Crystal, Space group, System, Theory, Result, experiment
hexagonal SrNiO3, P63/mmc, -, r2SCAN+rVV10, V/N 11.7 Å^3/atom, -
Th₃₅N₃₆, P4/mmm, -, r²SCAN, K_0 179 GPa, -
LaHfN2, R-3m, -, r²SCAN, average surface energy of the equilibrium crystal shape 1.12 J/m²; Wulff area fraction of the main facet family 93 %; flatness of the minimum-surface-energy crystal shape 1; elongation of the equilibrium crystal habit 1.05; equilibrium crystal shape (ECS) sphericity Ψ 0.83; formation energy of a 5 nm nanoparticle -1.632 eV atom⁻¹, -
PdSn, Pnma, compare: mixture, LDA against the same mixture relaxed again, energy above the competing phase assemblage in the local-density approximation -42 meV per atom, -
Bi₂S, P3̄m1, -, r2SCAN+rVV10, V/N 30.0 Å^3/atom, -
HfPt2CdAs2, I-42d, neutral Cd vacancy, r²SCAN, total magnetic moment change ΔM upon vacancy formation 0.00 μB, -
LaNiSn₂, Cmcm, -, r²SCAN, calculated density 7.67 g/cc; energy relative to competing phases -25 meV per atom; cohesive energy 4.47 eV atom⁻¹; DOS at the Fermi level 0.47 per eV per atom, -
Pt₂Cu, C2/m, -, r2SCAN+rVV10, G 84 GPa; E 227 GPa, -
CsSn₇Se₁₂S₂, P3̄, -, r2SCAN+rVV10, calculated density 4.18 g/cc; energy relative to competing phases 37 meV per atom; cohesive energy 3.40 eV atom⁻¹; DOS at the Fermi level 0.23 per eV per atom, -
CuNbO3, R3c, -, r²SCAN, net magnetic moment μ 0.00 μ_B/atom, -
NiSb2O6, P42/mnm, -, HSE06, E_f -1.47 eV atom⁻¹, -
FeAsO4, Cmcm, -, r2SCAN+U, site magnetic moment (max.) 3.97 μB; net magnetization 0.00 T; E(lowest non-FM order) − E(FM) -27 meV per magnetic atom, "FeAsO4 (P21/c): ordered moment = 4.01 μB (for Fe, 4.2 K, time-of-flight neutron powder diffraction)"
SrHf2Ta2N5, R-3m, -, r²SCAN, G 138 GPa; E 346 GPa, -
Sc₆Ta₃C₆S₂Br, P3̄m1, -, PBEsol, E_f -1.15 eV atom⁻¹, -
NaTlTa₂O₇, Imma, -, r2SCAN+rVV10, V/N 12.8 Å^3/atom, -
Cs₃Li₂CuTe₃, Cmme, -, r2SCAN+rVV10, E_f -1.03 eV atom⁻¹, -